Crystal; Symmetry; System; Method; Remark; Result; experiment
disilver carbonate; C2/m; -; PET-MAD-S 1.6 (machine-learned potential); -; volume 12.7 A^3/atom; Ag2CO3 (P21/m): volume 12.57 Å³/atom (diffraction)
θ-tantalum(III) nitride; P-6m2; -; AM05; without LO-TO splitting; maximum zone-center phonon frequency (no LO-TO splitting) 552 cm⁻¹; -
Sr2HfTiO6; P4/mmm; at 12 GPa; PET-OMat-S (machine-learned potential); -; volume 12.4 A^3/atom; -
SrC2N2Se2; C2/c; -3.6% uniaxial strain along [001], other dimensions held; DFT (PBEsol); -; "average nearest-neighbour interatomic distance 1.558 angstrom; smallest first-neighbour distance of carbon 1.187 angstrom; longest C–neighbour distance in the first coordination sphere 1.187 angstrom"; -
HfTi2MoSi8; Pm; -; SCAN; doubtful: it includes the strain energy of another functional's geometry; formation enthalpy -0.40 eV per atom; -
InScO3; P63/mmc; -; SevenNet-0 (machine-learned potential); -; min. optical phonon freq. at Γ (imag. as negative) 66.93 cm⁻¹; -
WGeSiO6; P2; -1.6% biaxial strain parallel to (010); rev-vdW-DF2; -; "strain-induced change in total energy 2.703 meV atom⁻¹; avg. in-plane stress (+ = tension) -1.491 GPa"; -
strontium digallide; P6/mmm; -1.5% [1-100] uniaxial strain; PET-MAD-S 1.6 (machine-learned potential); -; min. optical phonon freq. at Γ (imag. as negative) 92.53 cm⁻¹; -
KLaZrTiO6; P2/m; -; PBE+U; without LO-TO splitting; maximum zone-center phonon frequency (no LO-TO splitting) 766 cm⁻¹; -
Mg7CuO8; P2/m; -; r²SCAN+rVV10; -; magnetization M 0.06 μB/atom; -
YSi2TaO8; I-4m2; +3% shear, axes [001] and [110]; DFT (PBEsol); -; "average nearest-neighbour interatomic distance 1.719 angstrom; smallest first-neighbour distance of silicon 1.625 angstrom; longest Si–neighbour distance in the first coordination sphere 1.647 angstrom"; -
MgCd2ZnSe4; Imm2; -; DFT (r2SCAN); -; average electron effective mass 0.13 m0; -
ZrNbSi4; Amm2; -; SevenNet-0 (machine-learned potential); -; min. optical phonon freq. at Γ (imag. as negative) 101.4 cm⁻¹; -
VTiCN; P4/mmm; -; DFT (PBEsol); -; "lattice parameter a 2.965 angstrom; unit-cell parameter c 4.142 angstrom; volumetric mass density 5.694 g/cc; average nearest-neighbour interatomic distance 2.071 angstrom; smallest first-neighbour distance of carbon 2.071 angstrom; longest C–neighbour distance in the first coordination sphere 2.096 angstrom"; -
HfZrSe2Te2; -; freestanding sheet, in-plane strain: +3%, biaxial; CHGNet 0.3.0 (machine-learned potential); -; "strain-induced change in total energy 5.650 meV atom⁻¹; avg. in-plane σ2D (tension > 0) 0.679 N/m"; -
K5AgS3; P-62m; -; DFT (PBE); -; formation enthalpy -0.83 eV per atom; -